Calculated properties

Li14P2N6O3 (P-3) by PBEsol -> calculated widest gap near the Fermi level 3.768 eV, calculated gap between filled and empty levels 3.768 eV
beta-indium monoselenide (No. 194) by HSE06+D3 -> calculated widest gap near the Fermi level 1.274 eV, calculated gap between filled and empty levels 1.274 eV; vs measured: band gap = 1.27 eV (300 K, optical absorption)
Li2HgSnTe4 (I-42m) by HSE06 -> calculated widest gap near the Fermi level 1.245 eV, calculated gap between filled and empty levels 1.245 eV
rubidium scandium thallium chloride RbScTl2Cl6 (No. 146), Ni replacing Tl (site 1 of 2), 1 in 6 by SOGGA11-X (remark: doubtful) -> calculated widest gap near the Fermi level 5.149 eV
tungsten aluminum oxide WAlO4 (No. 12), Ir replacing W, 1 in 6 by OFR2 (remark: doubtful) -> calculated widest gap near the Fermi level 0.696 eV
Y3InO6 (R-3), Hg substituting for In (site 2 of 2), 1 in 4 by HSE06 -> calculated widest gap near the Fermi level 3.535 eV, calculated gap between filled and empty levels 0.587 eV, net spin moment of the cell 1 μB, largest spin moment on one atom 0.160 μB; vs measured: Y1.5In0.5O3 (alloy, Ia-3): band gap = 4.7 eV (film, UV-vis transmission)
barium nickelate (No. 186), Pt replacing Ni, 1 in 6 by DD-RSH-CAM -> calculated widest gap near the Fermi level 4.154 eV, calculated gap between filled and empty levels 4.154 eV
magnesium zinc tin oxide MgZnSnO4 (No. 8), S replacing O (site 5 of 6), 1 in 16 by revM11 (remark: doubtful) -> calculated widest gap near the Fermi level 6.949 eV
strontium beryllium phosphide Sr2BeP2 (No. 36), neutral Be interstitial, 30-atom cell by HSE06 -> calculated widest gap near the Fermi level 0.494 eV, calculated gap between filled and empty levels 0.000 eV
YHBrI (No. 160), neutral I vacancy, 28-atom cell by HSE06+D3(BJ) -> calculated widest gap near the Fermi level 2.203 eV, calculated gap between filled and empty levels 1.321 eV, net spin moment of the cell 1 μB, largest spin moment on one atom 0.141 μB
VGeO4 (No. 82), neutral Ge vacancy, 30-atom cell by HSE06 (remark: doubtful) -> calculated widest gap near the Fermi level 3.031 eV
francium nickel bromide FrNiBr3 (No. 194), neutral Br on the Ni site, 30-atom cell by r2SCAN -> calculated widest gap near the Fermi level 1.019 eV, calculated gap between filled and empty levels 0.680 eV